- Cd7S2Se2Te3 (C2/m): PET-OMAD-S (machine-learned potential) (remark: without LO-TO splitting) highest-frequency Γ mode without LO–TO splitting 202 cm-1
- Al2In5P7 (R3m): PET-OMat-S (machine-learned potential) (remark: without LO-TO splitting) highest-frequency Γ mode without LO–TO splitting 432 cm-1
- Ga4NP2As (I-42m), +3.6% shear strain between [110] and [001]: DFT-r2SCAN (remark: without LO-TO splitting) highest-frequency Γ mode without LO–TO splitting 551 cm-1
- ordered Cd0.5Hg0.5S (I-42d): PET-OMAD-S (machine-learned potential) (remark: without LO-TO splitting) highest-frequency Γ mode without LO–TO splitting 282 cm-1
- LaNiPdTi2 (I4mm): DFT-HSE06 (remark: without LO-TO splitting) highest-frequency Γ mode without LO–TO splitting 253 cm-1
- wurtzite ZnO (P63mc), -1.2% biaxial strain in the (10-10) plane: DFT-HSE06 (remark: without LO-TO splitting) highest-frequency Γ mode without LO–TO splitting 554 cm-1; vs measured: ZnO (P63mc): highest zone-centre phonon 552 cm⁻¹ (the silent B1 mode, at 10 K, by inelastic neutron scattering, on a single crystal)
- BiInS2 (R3m): PET-OMat-S (machine-learned potential) (remark: without LO-TO splitting) highest-frequency Γ mode without LO–TO splitting 230 cm-1
- InGa3PSb3 (P3m1), -3% uniaxial strain along [1-100]: DFT-r2SCAN (remark: without LO-TO splitting) highest-frequency Γ mode without LO–TO splitting 321 cm-1
- Al2CaNiZn (I4mm): DFT-HSE06 (remark: without LO-TO splitting) highest-frequency Γ mode without LO–TO splitting 313 cm-1
- Cu2Pd (C2/m): PET-OMat-S (machine-learned potential) (remark: without LO-TO splitting) highest-frequency Γ mode without LO–TO splitting 234 cm-1
- SSiTe (R-3m): HSE06+D3(BJ) (remark: without LO-TO splitting) highest-frequency Γ mode without LO–TO splitting 449 cm-1
- AsBeK2PRb2 (R3m): DFT-r2SCAN (remark: without LO-TO splitting) highest-frequency Γ mode without LO–TO splitting 837 cm-1
- Ag2AlLa2 (Immm), keeping the Ca2Ag2Al lattice: DFT-PBEsol (remark: without LO-TO splitting) highest-frequency Γ mode without LO–TO splitting 287 cm-1
- Ca2SSb2Sr2 (I4/mmm): rev-vdW-DF2 (remark: without LO-TO splitting) highest-frequency Γ mode without LO–TO splitting 414 cm-1
- PdRuZr2 (Fm-3m): PET-OMAD-S (machine-learned potential) (remark: without LO-TO splitting) highest-frequency Γ mode without LO–TO splitting 196 cm-1
- AsCu2 (Fm-3m): DFT-PBEsol (remark: without LO-TO splitting) highest-frequency Γ mode without LO–TO splitting 210 cm-1
- Nb3W (Fm-3m): DFT (LDA) (remark: without LO-TO splitting) highest-frequency Γ mode without LO–TO splitting 242 cm-1
- MnPt2Ni2 (C2/m): DFT-PBEsol (remark: not the ground state; without LO-TO splitting) highest-frequency Γ mode without LO–TO splitting 247 cm-1
- Cu2PbS4Zn (I-42m): DFT-r2SCAN (remark: without LO-TO splitting) highest-frequency Γ mode without LO–TO splitting 315 cm-1
- CsLaIn2I6 (R3), +1.6% biaxial strain in the (0001) plane: DFT-r2SCAN (remark: without LO-TO splitting) highest-frequency Γ mode without LO–TO splitting 124 cm-1
- TaAu3 (P4/nmm): MACE-MPA-0 (machine-learned potential) (remark: without LO-TO splitting) highest-frequency Γ mode without LO–TO splitting 118 cm-1
- KYO2 (P63/mmc): DFT (LDA) (remark: without LO-TO splitting) highest-frequency Γ mode without LO–TO splitting 520 cm-1
- Ge7Pd5 (I4mm): DFT-PBEsol (remark: without LO-TO splitting) highest-frequency Γ mode without LO–TO splitting 261 cm-1
- TlYTe2 (R3m), on the lattice of TlBiTe2: DFT-r2SCAN (remark: without LO-TO splitting) highest-frequency Γ mode without LO–TO splitting 168 cm-1